DFT results

* KAg₂Br₄ (C2/c): HSE computed minimum direct band gap 0.63 eV
* Y₁₁Fe₄In₉ (Cmmm): r²SCAN net magnetization 0.00 μ_B/atom
* C₄H₄N₆O₇ (P1̄): r2SCAN+rVV10 volume 10.7 Å³ per atom [expt.: volume 11.13 Å³/atom (100 K, diffraction)]
* CsTlUCl₆ (P3̄1c): r2SCAN+U EFG tensor eigenvalue Vzz for Cs 3.28 ×10²¹ V/m², EFG asymmetry parameter η at the Cs site 0.00, Cs quadrupolar coupling magnitude 0.272 MHz, highest Cs NQR frequency 0.058 MHz, EFG tensor eigenvalue Vzz for Tl 8.14 ×10²¹ V/m², EFG asymmetry parameter η at the Tl site 0.00
* La5Si2Sb2 (Cmce): r2SCAN+rVV10 mean net atomic charge of La from Bader analysis 1.31 e, mean net atomic charge of Si from Bader analysis -1.63 e, mean net atomic charge of Sb from Bader analysis -1.66 e
* Li₅GaGe₂O₈ (P2₁): r²SCAN hole effective mass mh* at 4° from the (001) normal 10 m₀, mh* along b 11 m₀, effective mass of holes at 4° to the a-axis 15 m₀
* Al₂O₃ (C2/m): GW (G0W0@r2SCAN) computed minimum direct band gap 8.19 eV, QP weight at the VBM 0.81, quasiparticle residue at the bottom of the conduction band 0.87 [expt.: Al2O3 (α, R-3c): band gap 8.8 eV (direct)]
* La₃RhIr₂Sn₃ (P6̄2m), 193Ir Mössbauer effect: r²SCAN Ir IS vs. Ir metal 1.07 mm/s
* Y₂Pt₄Ga₃Ge (P4̄m2): r²SCAN bulk modulus B0 147 GPa
* Ca2Rh4PdAs3 (P-4m2): r²SCAN rhodium 4d occupation number per atom 8.4, occupied Rh 4d band center relative to the Fermi level -2.84 eV, palladium 4d occupation number per atom 9.3, occupied Pd 4d band center relative to the Fermi level -3.16 eV, arsenic 4s occupation number per atom 1.6, occupied As 4s band center relative to the Fermi level -12.15 eV
* Na₄AcO₄ (C2/m): r²SCAN computed total gap width in the non-metallic spin channel 2.55 eV
* Sc₂IrAu (P4/mmm): r²SCAN width of the energy range where the principal components of Re ε differ in sign 0.00 eV, mean ε2 over 800–2500 nm (interband only, no Drude term) 21